1. InGeTe3 [R-3], temperature: 300: r2SCAN+rVV10 lattice thermal conductivity in r2SCAN with dispersion forces at 300 K in the best direction 2.3 W/(m K), mean lattice thermal conductivity with one isotope of each element at 300 K by the Boltzmann equation in r2SCAN 1.79 W/(m K), share of the heat-carrying phonons' scattering that is by four-phonon collisions at 300 K by the Boltzmann equation in r2SCAN 6.4 %, free path beyond which half of the heat is carried at 300 K by the Boltzmann equation in r2SCAN 37.6 nm, lattice thermal conductivity along a at 300 K by the Boltzmann equation in r2SCAN 2.31 W/(m K), lattice thermal conductivity along b at 300 K by the Boltzmann equation in r2SCAN 2.31 W/(m K); vs experiment: thermal conductivity 1.083 W/(m K) (polycrystal, 300 K, less the electrons' part, total conductivity less the Wiedemann-Franz electronic part)